With DFT (r2SCAN), we obtain for Al2Ga4P3As3 [#1] a volume of 21.5 Å³/atom. With PBE+D3(BJ), we obtain for ScInSe3 [#156] a volume of 26.1 Å³/atom. Calculations on WTi3C4 [#12] with DFT-PBEsol yield a volume of 10.0 Å³/atom. With DFT-PBEsol, we obtain for WMoSi4 [#65] a volume of 13.4 Å³/atom. With PBE+D3(BJ), we obtain for CdI2-type HfSe2 a volume of 24.2 Å³/atom. Calculations on CoNiSi4 [R-3m] with GFN1-xTB (tight binding) yield a volume of 14.2 Å³/atom. Calculations on monoclinic Ga2S3 with DFT-PBEsol yield a volume of 21.6 Å³/atom. As measured, it has a volume of 21.34 Å³/atom (294 K, diffraction). With MACE-MPA-0 (machine-learned potential), we obtain for B1 LaP a volume of 27.8 Å³/atom. In experiments on LaP (Fm-3m), the volume is 27.18 Å³/atom (diffraction). Calculations on Na3As-type Na3Sb with DFT (r2SCAN) yield a volume of 29.0 Å³/atom. In experiments on Na3Sb (P63/mmc), the volume is 29.48 Å³/atom (diffraction). With PBE+D3(BJ), we obtain for TiS2 [P63/mmc] a volume of 18.3 Å³/atom. In experiments on TiS2 (C2/m), the volume is 39.12 Å³/atom (diffraction). With DFT (r2SCAN), we obtain for CdH2 [#225] a volume of 10.8 Å³/atom. Calculations on ZrTiO4 [#12] with rigid-ion Morse (force field) yield a volume of 13.0 Å³/atom. Calculations on ScGa3O6 [#146] with DFT-PBEsol yield a volume of 10.2 Å³/atom. With PET-OMAD-S+D3(BJ) (machine-learned potential), we obtain for Se [C2] a volume of 22.4 Å³/atom. Experiment gives Se (P21/c) a volume of 30.28 Å³/atom (diffraction). Calculations on BaSrHfTiO6 [Pmmm] with DFT-PBE yield a volume of 13.6 Å³/atom. With DFT-PBEsol, we obtain for La2Ni4Zn3Ge3 [#191] a volume of 16.0 Å³/atom. Calculations on Al2InGaN2As2 [#35] with DFT-PBE yield a volume of 17.6 Å³/atom. Calculations on Pb2ZrNbO6 [#83] with MACE-MPA-0 (machine-learned potential) yield a volume of 14.2 Å³/atom. Calculations on In2Al2SiO8 [#12] with DFT-PBE yield a volume of 11.3 Å³/atom. With DFT (LDA), we obtain for NbMo [#141] a volume of 15.9 Å³/atom. Calculations on TiCo2Al [P4/mmm] with DFT-PBEsol yield a volume of 12.0 Å³/atom. Calculations on Ag2Au [#15] with PET-OMat-S (machine-learned potential) yield a volume of 17.8 Å³/atom. With DFT (r2SCAN), we obtain for HgGa2Te4 [#121] a volume of 32.4 Å³/atom. Calculations on InGa3P2As2 [#8] with DFT-PBEsol yield a volume of 22.6 Å³/atom.